First-principles data

Crystal & Symmetry & Case & measured & Method & Remark & Result \\
\hline
Mg3Zn5O8 & P3m1 & +1% biaxial strain in the (11-20) plane & - & MACE-MPA-0+D3(BJ) (machine-learned potential) & - & mean atomic volume 12.1 Å3/atom \\
rhombohedral KNbO3 & - & - & KNbO3 (Amm2): electronic permittivity 4.69, refractive index 2.33 (at 633 nm); KNbO3 (orthorhombic, Amm2): size of the birefringence 0.1789 (single crystal, at 532 nm) & GGA-PBE & - & lowest optical-branch frequency at the BZ center (negative for an imaginary mode) 173.8 cm^-1; relative permittivity ε_r (electronic contribution, averaged over directions) 5.121; directionally averaged long-wavelength refractive index 2.263; Δn (n_e − n_o) -0.124 \\
CeCu2Ge2 & I4/mmm, tetragonal & - & ordered moment 1.05 μB (powder, for Ce, 1.6 K, neutron diffraction) & LDA (VWN) & - & maximum spin magnetic moment on a single atom 0.458 Bohr magnetons \\
Al4TeSe2S & P3m1, trigonal & biaxial ε_∥ = -0.75%, (0001) plane & - & PBE+D3(BJ) & without LO-TO splitting & top zone-centre optical mode 465 cm^-1 \\
Sr2AgGaO4 & P4/mmm & +4.5% shear strain between [110] and [001] & - & PET-OMAD-S (machine-learned potential) & - & energy relative to the unstrained structure 1.520 meV/atom; shear stress component 0.737 GPa \\
MgSn5O6 & P4mm & +3% biaxial strain in the (001) plane & - & rev-vdW-DF2 & - & out-of-plane strain ε_⊥ for the (001) orientation -3.513 % \\
PbSi3C3Sn & P3m1 & - & - & GGA-PBEsol & doubtful: it includes the strain energy of another functional's geometry & E_form 0.02 eV atom⁻¹ \\
Ga3Al3As5Bi & P3m1, trigonal & - & - & PET-OMat-S (machine-learned potential) & without LO-TO splitting & top zone-centre optical mode 361 cm^-1 \\
ordered Mg0.5Zn0.5O & R-3m, rhombohedral & R-3m site ordering, fraction of unlike pairs = 50% & - & MACE-MPA-0+D3(BJ) (machine-learned potential) & - & mean atomic volume 9.6 Å3/atom \\
zinc-blende AlAs & F-43m & - & Poisson's ratio 0.26 (zincblende), Vickers hardness 5 GPa (zincblende), longitudinal speed of sound 5.7 km/s (approximate, derived from GaAs/AlAs superlattice line frequencies with elastic model, along growth axis, Raman folded acoustic phonons), Debye temperature 417 K (sphalerite) & GGA-PBEsol & - & VRH Poisson's ratio 0.267; estimated Vickers hardness (empirical correlation) 6.010 GPa; v_L (polycrystal) 5.809 km s⁻¹; v_t (polycrystal) 3.278 km s⁻¹; Debye temperature from elastic constants 382.6 K \\
VReS2Se2 & P3m1 & on the lattice of MoReS2Se2 & - & PBE+D3(BJ) & - & net spin moment 0.10 μB/atom \\
La2RuAlO6 & P4/mmm, tetragonal & - & - & GGA-PBE & doubtful: it includes the strain energy of another functional's geometry & E_form -2.63 eV atom⁻¹ \\
ordered InSe0.75S0.25 & P3m1, trigonal & - & - & PBE+D3(BJ) & - & lowest optical-branch frequency at the BZ center (negative for an imaginary mode) 20.65 cm^-1 \\
6H-ZnS & - & ε = -4.5% along [0001], all other strain components zero & - & DFT-LDA & - & energy relative to the unstrained structure 19.86 meV/atom; axial stress under uniaxial loading (tensile positive) -7.660 GPa \\
InGaAlSb3 & Cm, monoclinic & Cm site ordering, fraction of unlike pairs = 57% & - & PBE+D3(BJ) & doubtful: it includes the strain energy of another functional's geometry & relative energy vs. the Cm ordering with 71% heteroatomic pairs 5.855 meV/atom \\
ordered Sn0.5Si0.5O2 & P21, monoclinic & - & - & GGA-PBE & - & distance from silicon to the closest atom in its first coordination shell 1.632 Å; longest Si bond length in the first coordination shell 1.638 Å \\
BiSbCl6 & - & 2D slab & - & DFT-LDA & without LO-TO splitting & top zone-centre optical mode 276 cm^-1 \\
W3MoS8 & Imm2 & -2% biaxial strain in the (010) plane & - & GFN1-xTB (tight binding) & doubtful & m_e* 1.09 m_0 \\
NbO2 & I41/amd, tetragonal & biaxial ε_∥ = -0.5%, (001) plane & unstrained NbO2 (I41/a): volume 11.72 Å³/atom (diffraction) & SevenNet-l3i5 (machine-learned potential) & - & mean atomic volume 12.4 Å3/atom \\
KCa4AsO3 & P-6m2, hexagonal & - & - & GGA-PBEsol & - & theoretical direct gap E_g,dir 1.560 eV \\
Pb2RuSnO6 & I4/m, tetragonal & - & - & SCAN & - & mean density of states in a window of roughly ±0.2 eV centred on E_F 0.847 states/eV per atom; maximum spin magnetic moment on a single atom 0.000 Bohr magnetons \\
SeS & P2, monoclinic & under an applied pressure of 1.5 GPa & - & PBE+D3(BJ) & doubtful & cell parameter along the c axis 6.953 Å; distance from sulfur to the closest atom in its first coordination shell 2.095 Å \\
CsVW2O9 & Cccm, orthorhombic & - & - & PBE+U & - & E_form -2.27 eV atom⁻¹ \\
MoO3 & Cmcm, orthorhombic & under an applied pressure of 1 GPa & - & rev-vdW-DF2 & - & longest O bond length in the first coordination shell 1.942 Å; volume change -2.873 % \\